{"compound": "tetragonal Cs₂SnBr₄I₂ (101)", "space_group": "I4/mmm, no. 139", "system": "12.8 Å film", "method": "LDA", "electron affinity χ [eV]": 5.00}
{"compound": "Hf4SnS7Se3", "space_group": "P3m1", "system": "neutral Se vacancy (site 2 of 3), 45-atom cell", "method": "r2SCAN+D3(BJ)", "average displacement of first-nearest-neighbor atoms away from the defect site [angstrom]": 0.350, "maximum atomic displacement in the host lattice [angstrom]": 0.367}
{"compound": "monoclinic magnesium tin zinc oxide Mg₂Sn₃ZnO₆", "space_group": "Pm, no. 6", "system": "neutral Mg vacancy (site 2 of 2), 24-atom cell", "method": "DD-r2SCANH", "calculated width of the largest electronic gap close to EF [eV]": 1.734, "calculated energy of the lowest unoccupied state relative to the highest occupied state [eV]": 1.734}
{"compound": "cubic TiVMoCo intermetallic", "space_group": "F4̄3m, no. 216", "system": "(110)-oriented surface, 10.5 Å film", "method": "HISS", "calculated band gap Eg [eV]": 0.00}
{"compound": "tetragonal Zr₃Ti₂Ag intermetallic", "space_group": "P4/mmm, no. 123", "system": "(110)-oriented surface, 4.3 Å film", "method": "PBEsol", "calculated band gap Eg [eV]": 0.00}
{"compound": "cubic CsCdCl₃", "space_group": "Pm3̄m, no. 221", "system": "neutral Cd vacancy, 40-atom cell", "method": "PBEsol", "calculated width of the largest electronic gap close to EF [eV]": 2.391, "calculated energy of the lowest unoccupied state relative to the highest occupied state [eV]": 0.000, "experimental value": "undoped CsCdCl3 (P63/mmc): optical gap = 4.75 eV (optical absorption)"}
{"compound": "tetragonal Pd₂Ni intermetallic", "space_group": "I4/mmm, no. 139", "method": "WC", "DOS within ~0.2 eV of EF [states/eV per atom]": 1.516, "average Fermi velocity [10⁵ m/s]": 2.907, "spin polarization near the Fermi level [%]": -68.17, "largest single-site spin moment (m_max) [μB]": 0.886}
{"compound": "tetragonal YZn₂Ga₂ intermetallic", "space_group": "P4/nmm, no. 129", "system": "(100)-oriented surface, 8.1 Å film", "method": "HSE12s", "work function [eV]": 4.16}
{"compound": "WMo2Ge6", "space_group": "Fmmm", "method": "PBEsol", "average volume per atom [Å3/atom]": 14.8}
{"compound": "BaMgPtGe2", "space_group": "I-4m2", "method": "PBEsol", "min. optical phonon freq. at Γ (imag. as negative) [1/cm]": 62.03}
{"compound": "MgCd2Zn4O7", "space_group": "Cm", "method": "HSE06", "calculated width of the largest electronic gap close to EF [eV]": 2.237, "calculated energy of the lowest unoccupied state relative to the highest occupied state [eV]": 2.237}
{"compound": "cesium bromide CsBr", "system": "(101̄0) surface slab, about 13 Å thick", "method": "GW (G₀W₀@r2SCAN)", "remark": "doubtful", "calculated smallest direct gap [eV]": 6.365}